First-principles data

beta-moly disilicide, -1% axial strain in the [11-20] direction by DFT (PBEsol) -> volume 13.2 Å³/atom; vs experimental value: unstrained MoSi2 (I4/mmm): volume 13.42 Å³/atom (diffraction)
MgMn4S3Se2 (R3m, #160) by DFT (PBEsol) (remark: not the ground state) -> formation energy -0.49 eV/atom
Sc4Pd2AgIn (R-3m, #166) by DFT (PBEsol) -> volume 19.0 Å³/atom
Cd7STe6 (I-4m2) by PBEsol+D3 (remark: doubtful: it includes the strain energy of another functional's geometry) -> formation energy -0.32 eV/atom
Ga6AsBi5 (R3, #146) by DFT (r2SCAN) -> density 7.037 g/cm³, mean distance to the nearest neighbour 2.629 Å, lattice constant a 7.609 Å, lattice constant c 21.72 Å, mean distance from the Bi site to its 4 nearest neighbours 2.741 Å
IrGe (P6_3/mmc, #194) by DFT (PBEsol) -> formation energy -0.26 eV/atom; vs experimental value: IrGe (Pnma): formation enthalpy -66.2 kJ/mol (by direct synthesis calorimetry)
bismuth monotelluride (Fm-3m, #225), -1.5% biaxial strain parallel to (001) by DFT (PBEsol) -> density of states within about 0.2 eV of the Fermi level 0.735 states/eV per atom, mean Fermi velocity 12.25 10⁵ m/s, energy relative to the unstrained cell 7.486 meV/atom, mean in-plane stress, positive in tension -2.304 GPa
LiTcO4 (Cmcm), on the lattice of LiMnO4 by r2SCANh -> onset of strong absorption (10 per μm) 4.607 eV, reflectance at 589 nm 14.01 %, refractive index at 589 nm 2.197, extinction coefficient at 589 nm 0.000, refractive index at 193 nm 1.395, extinction coefficient at 193 nm 0.891